We ran GGA-PBE on cadmium metastannate in C2/m (-3% equibiaxial strain in (001)) and found that its computed bandgap energy is 0.51 eV. Experiment gives unstrained CdSnO3 (Pnma) an optical gap of 3.0 eV (at an unstated temperature). We ran GGA-PBE on m-Ni4B3 (+3% equibiaxial strain in (100)) and found that its longest B–X distance (X = first-shell neighbor) is 2.146 angstrom and its strain perpendicular to the (100) plane is -2.075 %. When TiVSi4 in Amm2 (-3% uniaxial strain along [001]) is calculated with PET-OMat-S (machine-learned potential), the volume per atom is 13.5 Å³/atom. When rock-salt gallium mononitride is calculated with GFN1-xTB (tight binding) (remark: without LO-TO splitting), the highest-frequency Γ mode without LO–TO splitting is 93 cm^-1. In experiments on GaN (F-43m), the highest zone-centre phonon is 552 cm⁻¹. We ran GGA-PBE on SrCaCu2Se4 in P4/mmm ((100) biaxial strain, ε∥ = -2.25%, ε⊥ = 0) and found that its avg. NN distance rNN is 2.611 angstrom, its minimum distance from Ca to its nearest neighbors is 3.053 angstrom and its longest Ca–X distance (X = first-shell neighbor) is 3.110 angstrom. When SiGe in Cm is calculated with GFN1-xTB (tight binding), the volume per atom is 23.1 Å³/atom. We ran r²SCAN+rVV10 on elemental selenium in P3121 (-3% equibiaxial strain in (0001)) and found that its strain-induced change in total energy is 3.834 meV per atom and its average in-plane stress (σxx + σyy)/2 (tensile > 0) is -0.724 GPa. We ran PET-OMat-S (machine-learned potential) on tetragonal thorium diarsenide and found that its formation enthalpy is -1.04 eV/atom. We ran GGA-PBE on CaCuO2 in P4/mmm and found that its volume per atom is 12.0 Å³/atom. We ran HSE on GaAl2N3 in P3m1 and found that its computed bandgap energy is 4.27 eV. Experiment gives GaAl2N3 (alloy, P63mc) a band gap of 4.87 eV (film, optical transmittance and reflectance). We ran GGA-PBE on 4H-carborundum ((0001) biaxial strain, ε∥ = +3%, ε⊥ = 0) and found that its lowest q = 0 optical phonon frequency ν_opt (minus sign if imaginary) is 190.1 cm^-1, its ε∞ (isotropic average) is 7.307, its directionally averaged long-wavelength refractive index is 2.703 and its optical birefringence (extraordinary minus ordinary) is 0.005. In the lab, SiC (4-layer polytype, P63mc) shows a size of the birefringence of 0.0543 (doped, at 584 nm, interference fringes in a prism). In the lab, unstrained SiC (4-layer polytype, P63mc) shows an electronic permittivity of 6.78 (along c, fit to measured refractive indices). In the lab, unstrained SiC (4H, P63mc) shows a refractive index of 2.6 (300 K, approximate, below the gap and above infrared absorption bands). When SrLa3VO8 in Cmcm is calculated with PBE+U, the volume per atom is 16.6 Å³/atom. When Ga3N2P in P63mc is calculated with SevenNet-l3i5 (machine-learned potential), the volume per atom is 14.4 Å³/atom. When TiVO4 in I-4m2 (+2.25% shear strain between [110] and [001]) is calculated with PET-OMat-S (machine-learned potential), the strain-induced change in total energy is 0.811 meV per atom and the shear stress component is 0.972 GPa. We ran HSE on a sheet of SnSSe (on the lattice of WSSe) (remark: doubtful: this k-mesh is coarse for a metal) and found that its WF is 5.12 eV. We ran GGA-PBE on YIn2N3 in Immm and found that its bulk modulus B0 is 155 GPa. We ran r²SCAN on Cu3NbSe2S2 in Cmm2 (+0.5% equibiaxial strain in (001)) and found that its longest Se–X distance (X = first-shell neighbor) is 2.487 angstrom and its strain perpendicular to the (001) plane is -0.154 %. We ran WC on rhombohedral elemental antimony in R-3m (applied [0001]–[1-100] shear of +6.75%) (remark: doubtful: the k-mesh, or the interpolation on it, may be too coarse) and found that its D(E) averaged from about 0.2 eV below to about 0.2 eV above EF is 0.138 states/eV per atom. When YSc2InN4 in R3m (+1.5% biaxial strain in the (0001) plane) is calculated with PET-MAD-S 1.6 (machine-learned potential), the volume per atom is 12.7 Å³/atom. We ran GGA-PBE on Si3Ge3N8 in Pm (+2.25% equibiaxial strain in (010)) and found that its computed bandgap energy is 2.71 eV. We ran GGA-PBEsol on MnFePt2Ni4 in C2/m (uniaxially strained by +1.5% along [001]) and found that its D(E) averaged from about 0.2 eV below to about 0.2 eV above EF is 0.737 states/eV per atom, its spin polarization around the Fermi energy is -39.57 % and its largest atomic spin magnetic moment is 3.409 μB. We ran HSE06@PBE on a sheet of H4MgCdO4 (+4% biaxial strain in its plane) and found that its computed Eg^dir is 4.354 eV. When TiCSi2O8 in C2 is calculated with MACE-MPA-0 (machine-learned potential), the bulk modulus B0 is 27 GPa. When PbSi5N8 in R-3m (-0.75% equibiaxial strain in (0001)) is calculated with GFN1-xTB (tight binding), the computed Eg^dir is 2.061 eV.